HSE06@PBE run on ordered W₀.₅Mo₀.₅O₃ (Imma), pressurized to 1.5 GPa finished: theoretical smallest direct gap = 1.808 eV
MACE-MPA-0 (machine-learned potential) run on LaLuO₃ (lanthanum lutetium oxide) (P3m1), +1.6% biaxial strain parallel to (0001) (remark: without LO-TO splitting) finished: top optical phonon = 502 cm-1
DFT-PBEsol run on ordered Ge₀.₆₂₅Si₀.₃₇₅ (Cm), [100] axis strained uniaxially by +1.5% finished: energy relative to the unstrained cell = 2.245 meV/atom, uniaxial stress, positive in tension = 2.215 GPa
DFT-PBEsol run on rutile magnesium difluoride (P4₂/mnm), -2.4% biaxial strain parallel to (001) finished: lattice constant a = 4.528 Å, lattice constant c = 3.114 Å, density = 3.242 g/cm³, mean distance to the nearest neighbour = 1.947 Å, shortest distance from Mg to its first shell of neighbours = 1.947 Å, longest distance from Mg to its first shell of neighbours = 2.000 Å; vs experiment: unstrained MgF2 (rutile, P42/mnm): a = 4.64, c = 3.06 Å; unstrained MgF2 (sellaite, P42/mnm): density = 3.18 g/cm³
DFT-PBE run on WC-type tantalum(III) nitride finished: lowest optical phonon at the zone centre (negative if imaginary) = 511.6 cm⁻¹
HSE06@PBE run on CsInHf₂O₆ (P4/mmm), pressurized to 9 GPa finished: theoretical smallest direct gap = 1.887 eV
WC run on SrCaNbTiO₆ (F4̄3m) finished: theoretical band gap = 0.00 eV
DFT-PBEsol run on RbK₅I₆ (C2/m) (remark: without LO-TO splitting) finished: top optical phonon = 124 cm-1
DFT (LDA) run on rhombohedral tungsten(IV) sulfide, pressurized to 1 GPa (remark: without LO-TO splitting) finished: top optical phonon = 438 cm-1; vs experiment: WS2 (P63/mmc) at ambient pressure: highest zone-centre phonon = 438.3 cm⁻¹ (powder, 300 K, infrared reflectance)
DFT (LDA) run on GaAl₂BSb₄ (Pmm2) finished: energy of formation = 0.08 eV/atom
BLYP run on Si₇C₃ (R3m), -0.75% biaxial strain parallel to (0001) finished: volume = 14.6 Å³/atom
DFT-r2SCAN run on MnFe₂ (P3̄m1), -1.5% biaxial strain parallel to (0001) finished: density of states within about 0.2 eV of the Fermi level = 1.563 states/eV per atom, mean Fermi velocity = 3.028 10⁵ m/s, energy relative to the unstrained cell = 10.90 meV/atom, mean in-plane stress, positive in tension = -11.55 GPa